Calculated properties

Q: What does PET-OMat-S+D3(BJ) (machine-learned potential) give for chalcostibite copper antimony disulfide (under biaxial strain of -2.4% in the (001) plane, other dimensions fixed)?
A: The strain energy per atom is 10.46 meV atom⁻¹ and the average in-plane stress (σ_xx + σ_yy)/2 (tensile > 0) is -3.686 GPa.

Q: What does PET-OMAD-S (machine-learned potential) give for Ge3Si2C (I-4m2)?
A: The c44 is 68.14 GPa, the Poisson's ratio from the Hill-averaged bulk and shear moduli is 0.262, the theoretical Vickers hardness (H_v, empirical model) is 8.312 GPa, the v_L (polycrystal) is 6.205 km/s, the isotropic aggregate V_S is 3.523 km/s and the elastic-constant Debye temperature T_D is 446.2 K.

Task: estimate the GGA-PBEsol result for SnGe₂ (No. 44).
Answer: average volume per atom 27 Å³ per atom

Task: estimate the GGA-PBEsol result for ZrNi₂Si₂ (No. 139) (+1.5% strain along [001], no Poisson relaxation).
Answer: e-ph resistivity at 300 K (I ∥ ab) 16.20 μΩ cm, ρ_ph(300 K) along c 8.982 μΩ cm, EPC constant λ 0.279 and electron mean free path at 300 K 8.410 nm

Task: estimate the TPSS result for Hf₃SnSe₈ (No. 3) (remark: doubtful: it includes the strain energy of another functional's geometry).
Answer: formation energy -1.0 eV atom⁻¹

Q: What does mBEEF give for L21 FeCo₂Ga?
A: The total magnetic moment per atom is 1.3 μB per atom.
As measured, it has a saturation moment per atom of 1.292 μB.

Task: estimate the HSE12s result for MoVS₂Se₂ (No. 156) (external pressure of 4 GPa).
Answer: total magnetic moment per atom 0.2 μB per atom

Q: What does rev-vdW-DF2 give for ScFeCo2C (P4/mmm)?
A: The average volume per atom is 11 Å³ per atom.

Task: estimate the GGA-PBEsol result for Pt4Ni6LiAu (I4/mmm) (remark: without LO-TO splitting).
Answer: highest-frequency Γ mode without LO–TO splitting 405 1/cm

Q: What does HSE06@PBE give for BeCd₂STe₂ (No. 119)?
A: The calculated energy band gap is 1.7 eV.

Q: What does rVV10 give for V₂TiWS₈ (No. 25)?
A: The total magnetic moment per atom is 0.1 μB per atom.

Q: What does r²SCAN give for RbNa₄CuO₂Se (No. 123) (in the unit cell of KNa₄CuO₂Se)?
A: The lowest q = 0 optical phonon frequency ν_opt (minus sign if imaginary) is 61.78 1/cm, the mean clamped-ion dielectric constant is 3.409 and the static refractive index n(0) averaged over directions is 1.846.

Task: estimate the r²SCAN result for ScKTe₂ (No. 160).
Answer: formation energy -1.4 eV atom⁻¹

Q: What does GGA-PBEsol give for ordered Mg₀.₅Zn₀.₅O (No. 156) (+4.5% strain along [0001], no Poisson relaxation)?
A: The strain energy per atom is 11.78 meV atom⁻¹ and the uniaxial stress σ (positive in tension) is 7.924 GPa.

Q: What does WC give for Ti₂Nb₂CN₃ (No. 99)?
A: The N(E) within ~0.2 eV of E_F is 0.418 states/eV per atom.

Q: What does r2SCAN+rVV10 give for Sn2Se (Cmcm) (at 2 GPa) (remark: without LO-TO splitting)?
A: The highest-frequency Γ mode without LO–TO splitting is 226 1/cm.

Q: What does LDA give for AgCuZnGeTe4 (I-4)?
A: The calculated energy band gap is 0.0 eV.

Task: estimate the HSE result for Na2LaTlI6 (R3).
Answer: calculated energy band gap 3.9 eV

Task: estimate the WC result for WCuAl₄ (No. 139).
Answer: calculated energy band gap 0.0 eV

Task: estimate the r2SCAN+rVV10 result for Cs₂BaMnBr₆ (No. 164).
Answer: formation energy -2.1 eV atom⁻¹

Q: What does PBEsol+U give for Ti₂N₂O (No. 139) (remark: doubtful)?
A: The conduction-band effective mass is 0.34 m₀.

Q: What does GGA-PBEsol give for Sn4Ge7Pb (P3m1) (remark: without LO-TO splitting)?
A: The highest-frequency Γ mode without LO–TO splitting is 250 1/cm.

Q: What does GGA-PBEsol give for Ag4SnSb (P4/mmm) (remark: without LO-TO splitting)?
A: The highest-frequency Γ mode without LO–TO splitting is 148 1/cm.

Q: What does r²SCAN give for molybdenum diarsenide (MoAs₂) (No. 12) (+6.75% [001]/[010] shear strain)?
A: The calculated energy band gap is 0.0 eV.
Experiment gives unstrained MoAs2 (C2/m) a band gap of 0 eV (a metal, no gap).

Task: estimate the revM06 result for CsZnI3 (Cmc21) (at 1.5 GPa).
Answer: calculated minimum direct band gap 5.646 eV

Task: estimate the PET-OMat-S (machine-learned potential) result for YGa₃N₄ (No. 160) (remark: without LO-TO splitting).
Answer: highest-frequency Γ mode without LO–TO splitting 697 1/cm

Task: estimate the GGA-PBEsol result for La₂IrAg (No. 160).
Answer: lowest q = 0 optical phonon frequency ν_opt (minus sign if imaginary) 71.09 1/cm

Q: What does HSE give for Ag₁₀PtAu (No. 69)?
A: The formation energy is 0.0 eV atom⁻¹.

Q: What does r2SCAN+D3(BJ) give for WMo₆ (No. 166)?
A: The N(E) within ~0.2 eV of E_F is 0.541 states/eV per atom.

Task: estimate the r²SCAN result for Ga₇NSb₆ (No. 119).
Answer: formation energy -0.1 eV atom⁻¹

Task: estimate the r²SCAN result for Cs₂H₂FCl₃ (No. 42) (uniaxial [100] strain of +2.4%).
Answer: strain energy per atom 0.677 meV atom⁻¹ and uniaxial stress σ (positive in tension) 0.325 GPa

Task: estimate the r²SCAN result for BaPtZnIn (No. 160).
Answer: a-axis lattice constant 4.507 Å, lattice parameter c 18.19 Å, mass density 7.982 g cm⁻³ and mean NN distance 2.883 Å